Simulation summary

Formula & Space group & System & Functional & Energy of formation [eV/atom] & measured \\
\hline
AlAs$_3$HgSi$_5$ & P1 & - & r²SCAN+rVV10 & -0.08 & - \\
B$_2$C$_2$OTi$_4$ & P-6m2 & - & r2SCAN meta-GGA & -1.46 & - \\
Be$_3$MgSe$_4$ & Pmn2$_1$ & - & r²SCAN+rVV10 & -1.03 & - \\
CoNi$_2$ & Immm & - & OFR2 & -0.02 & - \\
Gd2Hf4O11 & Cm & - & r2SCAN meta-GGA & -3.81 & - \\
HfO$_8$TiZr$_2$ & P2$_1$ & - & r²SCAN+rVV10 & -3.68 & - \\
MgS$_2$Zn & I-42d & - & HSE06 hybrid DFT & -1.26 & - \\
LaNb3O8 & Pmma & - & r2SCAN meta-GGA & -3.02 & - \\
Ge$_2$O$_5$Sr & Pbam & - & r2SCAN meta-GGA & -2.22 & - \\
AlSbSe & Pm & - & r²SCAN+rVV10 & -0.56 & - \\
Ca$_6$N$_{14}$Ta$_5$Ti$_3$ & P2/m & - & r2SCAN meta-GGA & -1.52 & - \\
N$_2$WZn & P-6m2 & treated as non-magnetic & HSE06 hybrid DFT & -0.27 & - \\
Sc$_6$Zr$_2$C$_6$NH & Fm-3m & - & DFT (PBEsol) & -0.84 & - \\
Ti4BCS2 & P-3m1 & - & r2SCAN meta-GGA & -1.33 & - \\
AgTaO3 & R-3c & - & HSEsol & -2.14 & - \\
Hf$_{18}$Li$_5$MgN$_{24}$ & Cm & - & r2SCAN meta-GGA & -1.82 & - \\
LiSrCa4BiS2F10 & I4mm & - & r²SCAN+rVV10 & -3.56 & - \\
SnTe & R3m & - & r2SCAN meta-GGA & -0.27 & SnTe (Fm-3m): formation enthalpy = -60.67 kJ/mol, or -0.3144 eV/atom (298 K, mass spectrometry of the vapour) \\
InO(NO3) & P-1 & - & r²SCAN+rVV10 & -0.92 & - \\
CrO$_6$OsPb$_2$ & R-3 & - & r²SCAN+U & -1.54 & - \\
alpha-germanium monotelluride & - & - & r²SCANh & -0.02 & formation enthalpy = -7.8 kcal/mol (298 K) \\
K$_2$PtS$_2$ & Immm & - & r²SCAN+rVV10 & -1.12 & - \\
Ag$_2$In$_2$S$_3$Se & C2 & - & r²SCAN+rVV10 & -0.54 & - \\
C$_6$La$_2$Sr & R-3m & - & r2SCAN meta-GGA & -0.14 & - \\